ZB InP, +1.5% biaxial strain in the (001) plane, other dimensions held / GLLB-SC / hole effective mass m_h* harmonically averaged over directions: 0.159 m0; vs lab value: unstrained InP (F-43m): hole mass = 0.64 m_e
periclase (MgO) / DFT (PBEsol) / volume: 9.3 A^3/atom; vs lab value: volume = 9.34 Å³/atom (296 K, diffraction)
zinc-blende GaAs (F4̄3m), at 0.5 GPa / HSE06@PBE / calculated VBM–CBM gap: 1.32 eV; vs lab value: GaAs (zincblende, F-43m) at ambient pressure: band gap = 1.42 eV (300 K, spectroscopic ellipsometry)
α-MoB2 (P6/mmm), at 10 GPa / DFT (PBEsol) / a-axis lattice constant: 2.995 Å / c-axis length: 3.240 Å / density ρ: 7.757 g/cc / avg. NN distance r_NN: 1.943 Å / shortest Mo–neighbor distance in the first coordination shell: 2.369 Å / largest Mo–ligand distance in the first coordination shell: 2.369 Å; vs lab value: MoB2 (AlB2 type, P6/mmm) at ambient pressure: density = 7.78 g/cm³ (X-ray density); MoB2 (hexagonal, P6/mmm) at ambient pressure: a = 3.06 Å
B3 BeTe / TASK / calculated VBM–CBM gap: 3.03 eV; vs lab value: band gap = 2.8 eV (indirect)
SrCd2P2 (C2/m) / DFT (PBEsol) / arithmetic mean of the Voigt and Reuss shear moduli: 37.56 GPa / E_VRH: 93.46 GPa / highest zone-center phonon frequency of the computed cell: 287.5 cm⁻¹ / Hill-averaged Poisson ratio: 0.244 / isotropic aggregate V_P: 4.548 km/s / transverse acoustic velocity v_T in polycrystalline form: 2.647 km/s
B1 SrSe, at 2 GPa / GLLB-SC / calculated VBM–CBM gap: 4.12 eV; vs lab value: SrSe (Fm-3m) at ambient pressure: band gap = 3.81 eV (single crystal, optical spectra)
NiRu₂Al₃ (P3̄m1) / PET-OMAD-S (machine-learned potential) / compression modulus: 192 GPa